Simulation summary

Formula & Space group & Case & Method & Remark & Result & experimental value \\
\hline
Sn & Pm-3m, No. 221 & - & DFT (PBE) & - & density of states N(E) averaged over approximately EF ± 0.4 eV 0.582 states/eV per atom; highest phonon frequency at q = 0 for the cell used in the calculation 108.7 cm-1 & - \\
GeSi₃ & R3m, No. 160 & -1% biaxial strain parallel to (0001) & DFT-LDA & - & atomic volume 19.7 A^3/atom & - \\
CsCdClI2 & Pmmm & +1% biaxial strain in the (010) plane, other dimensions held & DFT-LDA & - & me* 0.24 mₑ & - \\
Au3Cd & Fm-3m & - & DFT-LDA & - & density of states N(E) averaged over approximately EF ± 0.2 eV 0.280 states/eV per atom & - \\
rock-salt ZrN & Fm-3m & - & rev-vdW-DF2 & - & atomic volume 12.1 A^3/atom & volume 11.99 Å³/atom (diffraction) \\
W₄Ni₃ & Fmm2, No. 42 & - & vdW-DF-cx & - & density of states N(E) averaged over approximately EF ± 0.2 eV 0.841 states/eV per atom & - \\
ZrSiC₂ & P6₃mc, No. 186 & - & DFT (PBE) & doubtful & cell length c 11.30 Å & - \\
cubic SrSnO₃ & - & - & GW (G0W0 from PBEsol) & - & calculated band gap Eg 2.44 eV & SrSnO3 (perovskite, Pnma): optical gap 4.06 eV \\
Sn₂GeSiO₈ & Pmmm, No. 47 & +0.8% uniaxial strain parallel to [100] & rigid-ion Morse (force field) & - & atomic volume 10.5 A^3/atom & - \\
Cs2AuInBr6 & Fm-3m & on the lattice of Cs2AgInBr6 & AM05 & - & calculated band gap Eg 0.00 eV & - \\
HgZn₄S₅ & R3m, No. 160 & -1% uniaxial strain parallel to [1-100] & revPBE & - & calculated smallest direct gap 1.204 eV & - \\
Cd3MgZn2O6 & P31m & -1% uniaxial strain along [11-20] & DFT (r2SCAN) & - & cell length c 5.640 Å; mass per unit volume 5.858 g/cc; avg. NN distance rNN 2.016 Å; shortest O–X distance (X in the first shell) 1.938 Å; longest O–X distance (X = first-shell neighbor) 2.198 Å; average transverse strain 0.358 % & - \\
KNaNb₂O₆ & R3, No. 146 & - & DFT (PBEsol) & - & calculated band gap Eg 3.90 eV & - \\
HfSiO₄ & Cmmm, No. 65 & -1.5% uniaxial strain parallel to [001] & DFT (PBE) & - & longest Hf–X distance (X = first-shell neighbor) 2.114 Å; average transverse strain 0.443 % & - \\
h-BN-type MgO & - & -2.4% biaxial strain parallel to (11-20) & HSE06@PBE & - & calculated smallest direct gap 5.026 eV & unstrained MgO (magnesia, Fm-3m): band gap 7.8 eV \\
ZrMoCN & P-3m1, No. 164 & - & DFT (r2SCAN) & doubtful: it includes the strain energy of another functional's geometry & formation enthalpy -0.53 eV/atom & - \\
In2NP & P-3m1 & - & rev-vdW-DF2 & - & formation enthalpy 0.36 eV/atom & - \\
BiSb3Se4Te2 & Pm & - & MACE-MPA-0+D3(BJ) (machine-learned potential) & - & atomic volume 28.5 A^3/atom & - \\
Sn₂SiGeS₄Se₄ & C2, No. 5 & - & DFT (r2SCAN) & - & calculated smallest direct gap 2.264 eV & - \\
ScNi₆AsP₃ & P-6m2, No. 187 & - & WC & - & atomic volume 12.2 A^3/atom & - \\
pyrite-type NiAs₂ & Pa-3, No. 205 & - & DFT (PBE) & - & density of states N(E) averaged over approximately EF ± 0.4 eV 0.261 states/eV per atom & - \\
BAs & P6₃/mmc, No. 194 & - & vdW-DF & - & lowest zone-center optical phonon frequency (negative if imaginary) -37.77 cm-1 & - \\
tetrataenite (NiFe) & - & - & DFT (PBEsol) & - & net spin moment 1.61 μ_B/atom & Fe0.5Ni0.5 (alloy, Fm-3m): saturation moment per atom 1.65 μB (magnetisation) \\
PdNiSi₂ & Pmn2₁, No. 31 & - & DFT (r2SCAN) & - & calculated band gap Eg 0.00 eV & - \\